Simulation summary

| compound | symmetry | system | theory | remark | maximum zone-center phonon frequency (no LO-TO splitting) [cm⁻¹] | expt. |
|---|---|---|---|---|---|---|
| Cu₂TeSe | P6̄m2, No. 187 | -2% isotropic strain within the (0001) plane | GGA-PBE | without LO-TO splitting | 158 | - |
| potassium hexafluorotitanate | P3̄m1, No. 164 | - | MACE-MPA-0 (machine-learned potential) | without LO-TO splitting | 575 | highest zone-centre phonon 614 cm⁻¹ (trigonal, powder, Raman and INS) |
| In₂SbAs | P4̄m2, No. 115 | - | GGA-PBE | without LO-TO splitting | 191 | - |
| SnSiO₄ | Cmmm, No. 65 | +1.6% uniaxial strain parallel to [100] | GGA-PBEsol | without LO-TO splitting | 814 | - |